Mo3Mn5Ni3Al [P3m1, no. 156] by PBE -> net magnetic moment μ 0.04 μ_B/atom
SnS2, nanosheet by LDA -> hole effective mass (harmonic mean over directions) 0.429 m₀
Y3Sc3FeSb2 [Amm2, no. 38], [010] axis strained uniaxially by +2% by PET-OMat-S (machine-learned potential) -> E_strain 1.725 meV atom⁻¹, uniaxial stress σ (positive in tension) 1.169 GPa
GaAl2 [P-3m1, no. 164] by PBE -> average volume per atom 17.1 Å³ per atom
LaSnAlTiO6 [F-43m, no. 216] by r2SCAN -> heat of formation -3.03 eV per atom
In3Ga3PSb5 [Cm] by PET-OMAD-S (machine-learned potential) -> average volume per atom 29.8 Å³ per atom
SiO2 [C2, no. 5], +1.5% (001) biaxial strain by PBEsol (remark: doubtful) -> hole effective mass (harmonic mean over directions) 4.589 m₀
Ti2SiGe [P2/m], +3% biaxial strain in the (001) plane, other dimensions held by r2SCAN -> calculated band gap E_g 0.00 eV
Sr2InMnGe2 [Pnma, no. 62] by PBE -> average volume per atom 25.3 Å³ per atom
NiFeCo [I4mm] by PBE -> crystal density 8.563 g/cm³, avg. NN distance r_NN 2.487 Å, lattice parameter along the a axis 2.492 Å, lattice constant c 10.83 Å, ⟨d_NN⟩ (Ni site, 12-fold coordination) 2.505 Å
Ga3AlIn2N6 [P31m, no. 157], [1-100] axis strained uniaxially by -3% by HSE06@PBE -> calculated band gap E_g 2.32 eV
rock-salt PbTe [Fm-3m, no. 225] by PBE (remark: without LO-TO splitting) -> highest Γ-point phonon frequency 25 cm-1; vs expt.: highest zone-centre phonon = 31.7 cm⁻¹ (a transverse optical mode, at 300 K)
Y5Pt2Bi [I4/mcm, no. 140] by PBEsol -> average volume per atom 25.3 Å³ per atom
GaBBi2 [P-4m2, no. 115], P = 4 GPa by PW91 -> DOS within ~0.2 eV of E_F 0.102 states/eV per atom
beta-MoSi2 [P6222, no. 180] by PBEsol -> lowest zone-center optical phonon frequency (negative if imaginary) 192.7 cm-1
Hf2Ti3N5 [R-3m, no. 166], [11-20] axis strained uniaxially by +1% by PBE -> DOS within ~0.2 eV of E_F 0.396 states/eV per atom, E_strain 1.240 meV atom⁻¹, uniaxial stress σ (positive in tension) 3.907 GPa
ZrTi3O8 [Cmmm, no. 65] by SevenNet-l3i5 (machine-learned potential) -> average volume per atom 11.3 Å³ per atom
GeSi4C5 [R3m, no. 160], P = 3 GPa by GFN1-xTB (tight binding) (remark: doubtful: it relaxed to a cell whose proportions differ from the given one's by over 8%) -> average volume per atom 11.5 Å³ per atom
ZrPtSiP [P4/nmm, no. 129] by LDA -> DOS within ~0.2 eV of E_F 0.428 states/eV per atom
La4LiGaO8 [C2/m] by PBE -> electron effective mass 0.93 m₀
In5GaPAs5 [P3m1, no. 156] by MACE-MPA-0 (machine-learned potential) -> compression modulus 54 GPa
InGa3S4 [P3m1, no. 156], +1% (0001) biaxial strain by r2SCAN+rVV10 -> average volume per atom 23.0 Å³ per atom
In4P2AsSb [Cm, no. 8] by PBEsol -> crystal density 5.276 g/cm³, avg. NN distance r_NN 2.592 Å, lattice parameter along the a axis 14.30 Å, b lattice parameter 4.304 Å, lattice constant c 7.454 Å, ∠(a, c) of the conventional cell 100.0 degrees
GeSi2N4 [Cc, no. 9] by PET-OMat-S (machine-learned potential) -> average volume per atom 10.4 Å³ per atom
ZrRuSi4 [Amm2, no. 38] by PBE (remark: doubtful) -> DOS within ~0.2 eV of E_F 0.148 states/eV per atom
LaGeNO2 [Pmma, no. 51] by PBE -> lowest zone-center optical phonon frequency (negative if imaginary) -192.2 cm-1
HfZrSe4, sheet, +3% biaxial strain in its plane by r2SCAN -> ionization energy 6.20 eV
orthorhombic MgSiN2 [Pna21, no. 33], +1% (010) biaxial strain by LDA -> electron effective mass 0.37 m₀
rhombohedral Sb by optB88-vdW -> calculated band gap E_g 0.00 eV; vs expt.: Sb (amorphous): band gap = 0.1 eV
Sc4GaN5 [Immm, no. 71] by r2SCAN+rVV10 -> hole effective mass (harmonic mean over directions) 0.424 m₀
GaAl2BSb4 [P3m1] by SevenNet-0 (machine-learned potential) -> lowest zone-center optical phonon frequency (negative if imaginary) 27.33 cm-1
ScB5N6 [P-6m2, no. 187], at the lattice parameters of AlB5N6 by PBE (remark: doubtful) -> DOS within ~0.4 eV of E_F 0.088 states/eV per atom